La2MnGaO6 (C2/m) | r2SCAN | mean atomic volume 12.0 Å³ per atom
PtCuK₂Cl₆ (No. 4) | r2SCAN+rVV10 | mean atomic volume 24.9 Å³ per atom
cubic BaSi₂ | r2SCAN | mean atomic volume 25.5 Å³ per atom [lab value: BaSi2 (P-3m1): volume 25.20 Å³/atom (diffraction)]
CaP₂N₄ (No. 4) | r2SCAN | mean atomic volume 11.5 Å³ per atom
MoAlLa₂O₆ (No. 14) | r2SCAN | mean atomic volume 12.1 Å³ per atom
LuLaTl₂O₄ (No. 10) | r2SCAN+rVV10 | mean atomic volume 17.8 Å³ per atom
PtNiMn₂Sb₂ (No. 115) | r2SCAN | mean atomic volume 18.5 Å³ per atom
TcCrLa₂O₈ (No. 2) | PBE+U | mean atomic volume 13.5 Å³ per atom